Hg2Zn2OF6 (Fd-3m): theory against experiment

Volume
- measured: 12.54 Å³/atom (diffraction)
- calculated, r²SCAN: 12.88 Å³/atom

Lattice constant a
- measured: 10.333 Å (diffraction)
- calculated, r²SCAN: 10.43 Å